DFT results

At the MS0 level, GeH2Br2 (C2/m) (on the lattice of GeH2Cl2) shows a calculated minimum direct band gap of 2.997 eV.
According to HSE, MgHg2Zn3Te6 (P3m1) has a calculated minimum direct band gap of 1.134 eV and a hole effective mass (harmonic mean over directions) of 0.243 m_0.
According to HSE, B$_{7}$NP$_{6}$ (I$\bar{4}$m2, no. 119) (biaxially strained by +3% in the (001) plane, cell otherwise fixed) has a calculated minimum direct band gap of 1.420 eV.
According to r2SCAN+D3(BJ), F$_{3}$Sb (Ama2, no. 40) has a calculated minimum direct band gap of 5.441 eV.
According to r2SCAN+D3(BJ), C$_{14}$Cl$_{8}$S$_{2}$ (P2$_{1}$/c, no. 14) has a calculated minimum direct band gap of 2.352 eV.
At the HSE06+D3(BJ) level, C$_{6}$H$_{5}$ClN$_{2}$O$_{2}$ (Pc, no. 7) (under 1 GPa pressure) shows a calculated minimum direct band gap of 2.380 eV.
At the HLE17 level, monoclinic O$_{2}$Zr shows a calculated minimum direct band gap of 4.079 eV. Experiment gives it a smallest direct gap of 5.3 eV (monoclinic, electron energy loss spectroscopy).
According to HSE, scheelite LuO$_{4}$V (biaxially strained by -3.6% in the (110) plane, cell otherwise fixed) has a calculated minimum direct band gap of 4.084 eV. Experimentally, unstrained LuO4V (I41/amd) has a band gap of 3.76 eV (optical absorption).
At the LDA level, Ca$_{2}$O$_{4}$Sn (Pnma, no. 62) shows a calculated minimum direct band gap of 2.452 eV. In the lab, Ca2O4Sn (Pbam) shows a band gap of 5.05 eV.
According to HISS, CdHf$_{4}$Mg$_{3}$Pt$_{6}$ (Pm, no. 6) (remark: doubtful: the gap is so narrow that the bands may be crossed or inverted) has a calculated minimum direct band gap of 0.404 eV.
According to N12-SX, AlAs$_{3}$Ga$_{5}$P$_{3}$ (P3m1, no. 156) has a calculated minimum direct band gap of 1.927 eV.
According to PBE0, OsS$_{2}$ (Pnnm, no. 58) has a calculated minimum direct band gap of 1.780 eV.
At the HSE06@PBE level, GaIn$_{5}$P$_{6}$ (P3m1, no. 156) ((0001) biaxial strain, ε = +2%) shows a calculated minimum direct band gap of 0.975 eV.
According to GW (G₀W₀@r2SCAN), orthorhombic BaSi2 (Pnma) (+2.4% biaxial strain in the (100) plane) has a calculated minimum direct band gap of 1.518 eV. In the lab, BaSi2 (Pnma) shows a smallest direct gap of 1.39 eV (film, 500 nm, 295 K, direct absorption edge from photocurrent spectrum).
According to HSE, GeLi$_{2}$O$_{4}$Zn (I$\bar{4}$2m, no. 121) has a calculated minimum direct band gap of 4.913 eV and a hole effective mass (harmonic mean over directions) of 1.746 m_0.
At the GW (G₀W₀@r2SCAN) level, Ag$_{3}$As$_{2}$Na$_{3}$ (R$\bar{3}$m, no. 166) (using the Na$_{3}$Ag$_{3}$Sb$_{2}$ cell parameters) shows a calculated minimum direct band gap of 1.079 eV and an optical transition energy (median) of 2.849 eV.
According to HSEsol, BaSrHf2O6 (P4/mmm) has a calculated minimum direct band gap of 5.424 eV.
According to HSE06@PBE, Ge$_{2}$Mg$_{3}$O$_{12}$Si$_{2}$Zn (P1, no. 1) has a calculated minimum direct band gap of 5.265 eV.
At the HSE level, InZnI3 (C2/m) shows a calculated minimum direct band gap of 3.381 eV and an optical transition energy (median) of 5.922 eV.
At the evGW0@PBEsol level, SrCaO4 (C2/m) shows a calculated minimum direct band gap of 5.575 eV.
At the LDA level, Ag$_{2}$AsCs$_{4}$P (Amm2, no. 38) ((100) biaxial strain, ε = -1.6%) shows a calculated minimum direct band gap of 0.894 eV.
At the HISS level, CuHf$_{2}$N$_{4}$Sc (Cmcm, no. 63) shows a calculated minimum direct band gap of 1.752 eV.
According to LDA, CoLiSe$_{2}$ (R$\bar{3}$m, no. 166) has a calculated minimum direct band gap of 0.452 eV.
At the r2SCAN+D3(BJ) level, CH6N4O4 (P21/c) shows a calculated minimum direct band gap of 2.820 eV.
According to GW (G₀W₀@r2SCAN), Cu2ZnSiS4 (Pc) (-3% biaxial strain in the (001) plane) has a calculated minimum direct band gap of 2.711 eV. Experimentally, unstrained Cu2ZnSiS4 (wurtz-stannite, Pmn21) has a smallest direct gap of 3.32 eV (300 K).
According to rev-vdW-DF2, Ti2Cl3Br3 (Amm2) (remark: doubtful: the gap is so narrow that the bands may be crossed or inverted) has a calculated minimum direct band gap of 0.067 eV.
At the r2SCAN+D3(BJ) level, rhombohedral IKO$_{3}$ shows a calculated minimum direct band gap of 2.860 eV. In experiments on IKO3 (P1), the optical gap is 4.02 eV (single crystal, 298 K, optical absorption edge).
At the HSE level, RuIn3 (P42/mnm) (-0.8% uniaxial strain along [100]) shows a calculated minimum direct band gap of 1.128 eV, a ΔE vs. the undeformed cell of 0.699 meV per atom and a uniaxial normal stress (compression negative) of -1.067 GPa.
At the LDA level, B$_{2}$GaIn$_{4}$N$_{7}$ (Imm2, no. 44) shows a calculated minimum direct band gap of 0.432 eV.
At the HSE level, BaCa$_{5}$O$_{8}$Zr (Immm, no. 71) (using the BaSr$_{5}$ZrO$_{8}$ cell parameters) shows a calculated minimum direct band gap of 4.663 eV.
According to r²SCAN, Cl$_{6}$CsK$_{4}$Rb (C2/m, no. 12) has a calculated minimum direct band gap of 5.638 eV.
At the HSE06+D3 level, Ge2S3H2 (R-3) (-0.75% biaxial strain in the (0001) plane) shows a calculated minimum direct band gap of 3.797 eV, a ΔE vs. the undeformed cell of 0.102 meV per atom and an average in-plane stress (tensile positive) of -0.104 GPa.